First-principles data

Compound & Space group & Method & Calculated band gap [eV] & experiment \\
\hline
La1 O6 Sb1 Sn1 & P312, trigonal & HSE & 5.12 & - \\
B1 Be1 Ti1 & P$\bar{6}$m2, hexagonal & r2SCAN+rVV10 & 0.00 & - \\
B1 rubidium fluoride & - & an optimally tuned hybrid with spin-orbit coupling & 10.74 & band gap = 10.3 eV (rock salt, mostly low-temperature values) \\
Al1 Na1 S2 & R$\bar{3}$m, rhombohedral & HSE & 3.56 & - \\
NaSrBN2 & Aem2 & HSE & 3.47 & - \\
xenotime-type scandium phosphate & - & evGW0 & 8.55 & band gap = 7.2 eV \\
P5 S3 Zn1 & P$\bar{1}$, triclinic & r2SCAN+rVV10 & 1.14 & - \\
Li7 Si2 & P$\bar{3}$m1, trigonal & r²SCAN & 0.00 & - \\
MnF2 & P42/nmc & r2SCAN+U & 4.06 & MnF2 (phase not stated): band gap = 9.9 eV (polymorph uncertain) \\
Na1 Nb1 Se2 & P6$_3$/mmc, hexagonal & DD-r2SCANH with spin-orbit coupling & 1.06 & - \\
Lu1 Mg2 O6 Sb1 & R3, rhombohedral & HSE & 5.34 & - \\
Br1 Cl3 Pb1 Sr1 & Pmn2$_1$, orthorhombic & r2SCAN+rVV10 & 3.87 & - \\
thortveitite-type Sc2Ge2O7 & C2/m & HSE & 6.33 & - \\
Ag1 Lu1 Mg1 S3 & R3m, rhombohedral & GGA-PBEsol & 1.04 & - \\
lanthanum magnesium titanate & P2$_1$/m, monoclinic & GGA-PBEsol & 2.98 & - \\
thallium pertechnetate & P2$_1$/c, monoclinic & HSE & 3.24 & - \\
mercurous fluoride & I4/mmm, tetragonal & HSE06+D3 & 2.42 & - \\
Cs4 S1 Se3 Te2 & P1, triclinic & DD-RSH-CAM with spin-orbit coupling & 2.21 & - \\
Cu1 P1 Ti1 & P4/nmm, tetragonal & r²SCAN & 0.00 & - \\
Hg2AsF3 & R-3m & r2SCAN+rVV10 & 0.99 & - \\
K2 Ni1 S2 & Cmc2$_1$, orthorhombic & HSE & 2.64 & - \\
CaY3 & Pm-3m & r²SCAN & 0.00 & - \\
Hf2 O6 Ra1 Sr1 & Cmmm, orthorhombic & GW (G₀W₀@r2SCAN) & 5.97 & - \\
Ag1 As2 Li1 Te4 & P2$_1$/m, monoclinic & HSE & 1.04 & - \\
Al2 S4 Te1 & P4$_2$/mnm, tetragonal & HSE & 3.06 & - \\
magnesite (magnesium carbonate) & R$\bar{3}$c, rhombohedral & DD-RSH-CAM & 10.20 & - \\
Ba3 H4 S5 & P$\bar{3}$m1, trigonal & HSE06+D3 & 3.80 & - \\
cubic Cs$_2$CuSbCl$_6$ & - & HSE & 1.85 & Cs2CuSbCl6 (double perovskite, Fm-3m): optical gap = 1.5 eV (film, 298 K, direct, UV-Vis Tauc plot) \\
TiSnO4 & Pnc2 & r²SCAN & 3.54 & - \\
La5LuF18 & P1 & r²SCAN & 7.06 & - \\
Hf2 P3 Se1 & P4mm, tetragonal & r²SCAN & 0.00 & - \\
cubic rubidium hexabromostannate & - & HSE & 2.23 & - \\